Simulation summary

| Compound | Space group | Case | Functional | Remark | Result | measured |
|---|---|---|---|---|---|---|
| In₂PAs | P3m1 | ordered, space group P3m1, 33% unlike pairs | DFT (PBEsol) | - | relative energy taking the P3m1 atomic ordering with 17% unlike-species pairs as zero 0.253 meV/atom | - |
| SrMoO₂S | P4/mmm | - | DFT (PBEsol) | - | unit-cell parameter a 3.970 Å; lattice parameter c 4.848 Å; volumetric mass density 5.380 g/cm3; nearest-neighbor distance averaged over all atoms 2.237 Å | - |
| NaCl-type CaSe | - | - | DFT (PBEsol) | - | average high-frequency dielectric constant 5.841; directionally averaged long-wavelength refractive index 2.417; Δn (n_e − n_o) 0.000 | electronic permittivity = 5.1 (rock-salt), refractive index = 2.292 (at 555 nm) |
| FeSi | P6/mmm | - | r2SCAN meta-GGA | doubtful | formation enthalpy -0.14 eV atom⁻¹ | FeSi (P213): formation enthalpy = -75 kJ/mol |
| Ge₅Si | P3m1 | - | PET-MAD-S 1.6 (machine-learned potential) | - | lowest optical phonon frequency at Γ (imaginary shown as negative) 56.73 1/cm | - |
| rock-salt TiN | Fm-3m | -1% uniaxial strain along [001] | r2SCAN+D3(BJ)-ATM | - | average volume per atom 9.3 Å³/atom | unstrained TiN (Fm-3m): volume = 9.51 Å³/atom (diffraction) |
| HfZrSnSe₆ | P3m1 | - | PBE+D3(BJ) | doubtful: the gap is so narrow that the bands may be inverted | directionally averaged hole effective mass (harmonic mean) 0.465 m0 | - |
| Ge₂SiC | P3m1 | biaxially strained by +3% in the (0001) plane, cell otherwise fixed | RPBE | - | calculated electronic band gap 0.00 eV | - |
| WNb | Cmmm | - | DFT (PBE) | - | near-Fermi-level density of states (DOS, window half-width ≈ 0.2 eV) 0.663 states/eV per atom; mean Fermi velocity ⟨v_F⟩ 7.106 10⁵ m/s; G_H 79.01 GPa; E_Hill 213.2 GPa; Hill-averaged Poisson ratio 0.349; aggregate compressional wave velocity V_P 5.004 km/s | - |
| CdHgZnS₃ | Imm2 | - | PET-OMAD-S (machine-learned potential) | - | lowest optical phonon frequency at Γ (imaginary shown as negative) 31.28 1/cm | - |
| Pb3S2Se | Immm | - | DFT (PBE) | doubtful: it includes the strain energy of another functional's geometry | formation enthalpy -0.54 eV atom⁻¹ | - |
| B1 VC | - | pressure: 5 GPa | DFT-LDA | - | average volume per atom 8.4 Å³/atom | VC (Fm-3m) at ambient pressure: volume = 9.14 Å³/atom (diffraction) |
| hcp Sc | - | pressure: 6 GPa | DFT (PBEsol) | - | unit-cell parameter a 3.185 Å; lattice parameter c 4.918 Å; volumetric mass density 3.457 g/cm3; nearest-neighbor distance averaged over all atoms 3.070 Å; shortest center-to-vertex distance in the Sc coordination polyhedron 3.070 Å; first-shell Sc bond distance (max.) 3.185 Å | Sc (hcp, P63/mmc) at ambient pressure: a = 3.31, c = 5.26 Å (298 K); Sc (hex, P63/mmc) at ambient pressure: density = 2.99 g/cm³ |
| NaLiSe₂ | P3̄m1 | - | DFT (PBEsol) | - | formation enthalpy -0.82 eV atom⁻¹ | - |
| VWSi₄ | Cmmm | -0.5% [100] uniaxial strain | r2SCAN meta-GGA | - | unit-cell parameter a 4.466 Å; lattice constant b 7.787 Å; lattice parameter c 4.484 Å; volumetric mass density 7.392 g/cm3; nearest-neighbor distance averaged over all atoms 2.564 Å; shortest center-to-vertex distance in the V coordination polyhedron 2.578 Å | - |
| ZnSiN₂ | P3m1 | (0001) biaxial strain, ε = -1.2% | DFT (PBE) | - | average volume per atom 10.6 Å³/atom | - |
| In₂TeS | Fmmm | (001) biaxial strain, ε = +0.5% | r2SCAN meta-GGA | - | average volume per atom 30.4 Å³/atom | - |
| Ru | - | - | DFT-LDA | without LO-TO splitting | highest phonon wavenumber at q = 0 (without LO–TO splitting) 277 1/cm | - |
| Co₃Cu₃Sn₂ | R3̄m | - | DFT (PBEsol) | - | near-Fermi-level density of states (DOS, window half-width ≈ 0.2 eV) 0.700 states/eV per atom; spin polarization P close to the Fermi level -44.77 %; maximum local spin moment 1.482 μ_B | - |
| Ga₂Al₂NAs₃ | R3m | - | GFN1-xTB (tight binding) | - | average volume per atom 20.1 Å³/atom | - |
| CuAu-ordered AlGaAs2 | P-4m2 | - | DFT (PBE) | - | average volume per atom 23.7 Å³/atom | - |
| HgS | P6₃mc | -2% [112̄0] uniaxial strain | DFT (PBEsol) | - | average volume per atom 25.3 Å³/atom | unstrained HgS (F-43m): volume = 25.05 Å³/atom (diffraction) |
| RuCo | Pm3̄m | - | vdW-DF-cx | without LO-TO splitting | highest phonon wavenumber at q = 0 (without LO–TO splitting) 211 1/cm | - |
| Ga₂Sb₂Se₃Te₃ | Cm | - | PBE+D3(BJ) | - | formation enthalpy -0.24 eV atom⁻¹ | - |
| Ni₂GeSi | Pmn2₁ | -2.4% [001] uniaxial strain | PET-OMat-S (machine-learned potential) | - | average volume per atom 12.8 Å³/atom | - |
| Pt₂SSe₃ | P2/m | - | PBE+D3(BJ) | - | shortest center-to-vertex distance in the S coordination polyhedron 2.413 Å; first-shell S bond distance (max.) 2.428 Å | - |
| RuIrCo | P3m1 | -1% [112̄0] uniaxial strain | PET-OMat-S (machine-learned potential) | - | average volume per atom 13.1 Å³/atom | - |
| Ti2Mo2CN3 | Imm2 | - | r2SCAN meta-GGA | - | average volume per atom 10.0 Å³/atom | - |
| NaLiCl₂ | R3̄m | - | PBE+D3(BJ) | - | formation enthalpy -1.99 eV atom⁻¹ | - |
| IrCo | Pm | (010) biaxial strain, ε = -3% | DFT (PBE) | - | unit-cell parameter a 4.434 Å; lattice constant b 2.718 Å; lattice parameter c 6.173 Å; volumetric mass density 16.82 g/cm3; nearest-neighbor distance averaged over all atoms 2.484 Å; shortest center-to-vertex distance in the Co coordination polyhedron 2.456 Å | - |
| CuGaCl₄ | C2/m | - | PBE+D3(BJ) | - | formation enthalpy -0.90 eV atom⁻¹ | - |
| Ti₂Pt₂SiGe | P4̄m2 | - | r2SCAN meta-GGA | - | lowest optical phonon frequency at Γ (imaginary shown as negative) 114.8 1/cm | - |